Computed values

Calculations on Cu₂O (Cmcm) with HSEsol yield a calculated smallest direct gap of 2.379 eV. In the lab, Cu2O (Pn-3m) shows a band gap of 2.02 eV. With HSE06, we obtain for Li₂PtO₂ (Immm) (on the lattice of Li2NiO2) a calculated smallest direct gap of 3.052 eV. Calculations on AlBNP (P3m1) (-0.75% biaxial strain in the (0001) plane) with HSE06 yield a calculated smallest direct gap of 2.301 eV. Calculations on monoclinic SrC₂ with HSE06 yield a calculated smallest direct gap of 3.835 eV. Calculations on TiO₂-II with LDA yield a calculated smallest direct gap of 2.690 eV. In experiments on TiO2 (anatase, I41/amd), the smallest direct gap is 3.98 eV (experiment quoted from earlier work). Calculations on CsRbOsO₂F₄ (Cm) (-3% biaxial strain in the (001) plane) with PBEsol yield a calculated smallest direct gap of 1.157 eV. Calculations on Rh2O3(II)-type Ga₂O₃ (+1% uniaxial strain along [001]) with GW (G0W0 from r2SCAN) yield a calculated smallest direct gap of 4.741 eV. Experimentally, unstrained Ga2O3 (β, C2/m) has a smallest direct gap of 4.9 eV (ARPES). Calculations on KF₂H (P6₃/mmc) with TM yield a calculated smallest direct gap of 6.445 eV. With GLLB-SC, we obtain for Rb₃K₃TeS₂Se₃ (R3) (+0.75% uniaxial strain along [1-100]) a calculated smallest direct gap of 2.495 eV. With rMGGAC, we obtain for Ga2B4As3Sb3 (P3m1) (+2% biaxial strain in the (0001) plane, other dimensions held) a calculated smallest direct gap of 0.658 eV. Calculations on AgInTe₂ (I4̄2m) (+1% biaxial strain in the (110) plane) with DD-r2SCANH yield a calculated smallest direct gap of 1.925 eV. Experiment gives unstrained AgInTe2 (I-42d) a smallest direct gap of 1.12 eV (300 K, absorption). With HSE06, we obtain for ordered Mg₀.₇₅Hg₀.₂₅O (Cmmm) a calculated smallest direct gap of 2.568 eV. Calculations on ordered Mg₀.₅Cd₀.₅O (R3m) (+1.2% biaxial strain in the (0001) plane) with LDA yield a calculated smallest direct gap of 0.710 eV. With HSE06, we obtain for KTlH2I4 (I422) a calculated smallest direct gap of 4.093 eV. With DSH, we obtain for SrCaAsBr (R3m) a calculated smallest direct gap of 2.500 eV. Calculations on NBrCl (P1̄) (+2.4% biaxial strain in the (100) plane, other dimensions held) with ωB97X yield a calculated smallest direct gap of 8.156 eV. With r2SCAN, we obtain for FrTl₂NbS₄ (I4̄2m) (-1.6% uniaxial strain along [110]) a calculated smallest direct gap of 2.806 eV. Calculations on ZnHfF₆ (R3̄) (on the lattice of ZnTiF6) with HSE06 yield a calculated smallest direct gap of 9.224 eV. With HSE06, we obtain for Sr₂In₂O₂Te₃ (C2/m) a calculated smallest direct gap of 1.482 eV, a shear modulus (Hill average) of 19.60 GPa, a Young's modulus (Hill average) of 49.96 GPa, a Poisson's ratio (Hill average) of 0.275, a longitudinal speed of sound in a polycrystal of 3.298 km/s and a transverse speed of sound in a polycrystal of 1.839 km/s. With DD-RSH-CAM, we obtain for β-cristobalite-type GeO₂ (I4̄2d) (+2.4% uniaxial strain along [001]) a calculated smallest direct gap of 8.797 eV. When unstrained GeO2 (rutile, P42/mnm) is measured, the band gap is 4.6 eV. Calculations on marcasite-type RuTe₂ (Pnnm) with HSE06 yield a calculated smallest direct gap of 1.875 eV. Calculations on Sn₂Cd₃SSe₄ (R3m) (on the lattice of Sn2Ge3SSe4) with r2SCAN (remark: doubtful: it relaxed to a cell whose proportions differ from the given one's by over 8%) yield a calculated smallest direct gap of 1.079 eV. Calculations on PbB₂GeO₆ (R3̄) (on the lattice of CaB2GeO6) with r2SCAN yield a calculated smallest direct gap of 4.931 eV. With GLLB-SC, we obtain for Ca₂HgF₆ (Immm) (-1.2% biaxial strain in the (001) plane) a calculated smallest direct gap of 5.884 eV.